DFT results

- SrYPt₂Zn (space group F222, orthorhombic): PET-MAD-S 1.6 (machine-learned potential) cell volume per atom 22.9 Å3/atom
- ThSF₂ (space group Pmmn, orthorhombic): hybrid DFT (HSE06) cell volume per atom 16.2 Å3/atom
- AuGaSn (space group F-43m): SevenNet-l3i5 (machine-learned potential) cell volume per atom 23.1 Å3/atom
- tantalum diarsenide (space group P6₄22, hexagonal): DFT (r2SCAN) (remark: without LO-TO splitting) highest-frequency Γ mode without LO–TO splitting 211 1/cm [measured: TaAs2 (monoclinic, C2/m): highest zone-centre phonon 286.3 cm⁻¹ (single crystal, 10 K, polarized Raman scattering)]
- MgVGe (space group P4/nmm): DFT (LDA) cell volume per atom 15.9 Å3/atom
- ordered GaP₀.₄As₀.₄Sb₀.₂ (space group R3m, rhombohedral), at a pressure of 6 GPa: DFT (r2SCAN) (remark: without LO-TO splitting) highest-frequency Γ mode without LO–TO splitting 401 1/cm
- MnPtO₃ (space group R3̄, rhombohedral): DFT-PBEsol conduction-band effective mass 2.25 m₀
- ordered CaZnS₁.₂₅Se₀.₇₅ (space group P3m1, trigonal): DFT-PBEsol cell volume per atom 25.4 Å3/atom
- Cs₂AuCl (space group Cmcm, orthorhombic), +2.4% biaxial (001) strain at constant perpendicular cell length: hybrid DFT (HSE06) theoretical VBM–CBM gap 0.96 eV
- Fe₅Ge (space group Cmmm, orthorhombic): DFT-PBEsol (remark: doubtful: it relaxed to a cell whose proportions differ from the given one's by over 8%) bulk modulus B 186 GPa
- MgFePt2 (space group P4/mmm): DFT-PBEsol (remark: doubtful: it relaxed to a cell whose proportions differ from the given one's by over 8%) net spin moment 0.86 Bohr magnetons per atom
- W2N (space group P63/mmc): hybrid DFT (HSE06) frequency of the lowest Γ-point optical mode (negative values denote imaginary frequencies) 56.59 1/cm
- K₃GaP₂O₈ (space group C2/m, monoclinic): DFT-PBEsol formation energy from the elements -2.25 eV atom⁻¹
- Ta₃B₂ (space group P4/mbm, tetragonal): DFT-PBEsol cell volume per atom 12.4 Å3/atom
- NaPbSb (space group P6₃mc, hexagonal): DFT (r2SCAN) (remark: without LO-TO splitting) highest-frequency Γ mode without LO–TO splitting 151 1/cm
- TeBiI (space group P3m1, trigonal): RPA@r²SCAN formation energy from the elements -0.46 eV atom⁻¹ [measured: formation enthalpy -82.58 kJ/mol (298 K, EMF data of Aliev and Babanly 2008)]